First-principles data

When a (110) slab of Y2Mg3 (space group No. 123) (7.9 Å film) is calculated with r²SCAN+D3(BJ)-ATM, the work function is 3.66 eV.

We ran HSE on a neutral H vacancy (V_H) in KH2N (space group No. 18) (32-atom cell) and found that its calculated widest gap near the Fermi level is 2.660 eV, its calculated gap between filled and empty levels is 2.660 eV and its net spin moment of the cell is 1 μB.

We ran SG4 on the (110) surface of TiNb2C2 (space group C2/c) (17.8 Å film) and found that its density of states within about 0.2 eV of the Fermi level is 0.562 states/eV per atom.

We ran r²SCAN on Sn replacing Bi (Sn_Bi) in BiAgSrSe3 (space group No. 11) (1 in 4) and found that its lattice constant a is 8.612 Å, its lattice constant b is 4.226 Å, its lattice constant c is 9.272 Å, its mean distance from the doped site to its 6 nearest neighbours is 2.902 Å and its change in volume per atom is -0.775 %.

When AlYLaMg (space group No. 216) is calculated with GGA-PBEsol, the lowest optical phonon at the zone centre (negative if imaginary) is 140.4 cm⁻¹.

We ran MACE-MPA-0 (machine-learned potential) on Cu substituting for Ir (site 3 of 3) in Ca2Ir4NiP3 (space group P-4m2) (1 in 12) and found that its substitution energy is 0.08 eV.

Experimentally, undoped LaPO4 (P21/c) has a band gap of 8.7 eV. We ran vdW-DF2 on Sn replacing P (Sn_P) in hexagonal LaPO4 (1 in 6) and found that its calculated widest gap near the Fermi level is 4.165 eV and its calculated gap between filled and empty levels is 0.000 eV.

In the lab, undoped GaIn3As4 (alloy, F-43m) shows a band gap of 0.57 eV (13 K, photoluminescence). We ran r²SCAN on neutral antisite In on the Ga sublattice (In_Ga) in famatinite-type GaIn3As4 (space group No. 121) (32-atom cell) and found that its calculated widest gap near the Fermi level is 0.254 eV and its calculated gap between filled and empty levels is 0.254 eV.

When YZr2N3 (space group I4/mmm) is calculated with HSE, the calculated band gap is 0.00 eV.

We ran mBJ on neutral antisite Co on the Si sublattice (Co_Si) (site 2 of 3) in WCo2Si3 (space group No. 115) (24-atom cell) (remark: doubtful: the moment doesn't fit the electron count, so bands are partly filled on this k-mesh) and found that its net spin moment of the cell is 2.625 μB and its largest spin moment on one atom is 1.967 μB.

We ran TASK on the (010) surface of GdF3 (space group Pnma) (10.4 Å film) and found that its largest spin moment on one atom is 6.756 μB.

When a (101) slab of Sn4AgPd (space group No. 123) (11.4 Å film) is calculated with HISS (remark: doubtful: it includes the strain energy of another functional's geometry), the surface energy is 0.54 J/m2.

When a (10-11) slab of ilmenite-type SnCaO3 (4.5 Å film) is calculated with DFT-LDA (remark: doubtful: it includes the strain energy of another functional's geometry), the surface energy is 1.13 J/m2.

When Sb replacing P (Sb_P) in Zn4P6N12O (space group No. 217) (1 in 12) is calculated with DD-r²SCANH, the calculated widest gap near the Fermi level is 5.185 eV and the calculated gap between filled and empty levels is 5.185 eV.

We ran HSE on S replacing As (S_As) (site 2 of 2) in Al5As4Sb (space group No. 8) (1 in 12) and found that its calculated widest gap near the Fermi level is 1.313 eV and its calculated gap between filled and empty levels is 0.000 eV.

We ran r²SCAN on Mg4Co3RhSi2 (space group Amm2) and found that its density of states within about 0.4 eV of the Fermi level is 0.514 states/eV per atom and its energy of mixing from Mg2Co2Si and Mg2Rh2Si in the P4/mbm structure is 7.478 meV/atom.

When the (001) surface of Sc2RhGeSi (space group C2/m) (8.4 Å film) is calculated with MACE-MPA-0 (machine-learned potential), the surface energy is 1.13 J/m2.

We ran M06-2X on ZnCsAs (space group No. 129) and found that its calculated band gap is 2.96 eV.

We ran TM on Ga substituting for Zn in BaZnSn (space group P63/mmc) (1 in 8) and found that its density of states within about 0.4 eV of the Fermi level is 0.438 states/eV per atom.

We ran LDA+U on VTaTi2O8 (space group No. 44) and found that its density of states within about 0.4 eV of the Fermi level is 0.236 states/eV per atom, its spin polarisation near the Fermi level is 86.14 % and its largest spin moment on one atom is 1.711 μB.

We ran WC on the (100) surface of PbO2 (space group Pnma) (8.1 Å film) and found that its surface energy is 0.60 J/m2.

We ran r²SCAN on a (10-11) slab of BiFr2F6 (space group No. 164) (7.6 Å film) (remark: doubtful: the average over energy may be far from the value at the Fermi level itself, and can even change the other way) and found that its density of states within about 0.2 eV of the Fermi level is 0.575 states/eV per atom.

When a (10-10) slab of RhLa2As2 (space group No. 194) (11.0 Å film) is calculated with HSE12 (remark: doubtful: it includes the strain energy of another functional's geometry), the surface energy is 1.27 J/m2.

We ran HISS on Ga9Cu2Y3 (space group No. 12) and found that its density of states within about 0.4 eV of the Fermi level is 0.283 states/eV per atom.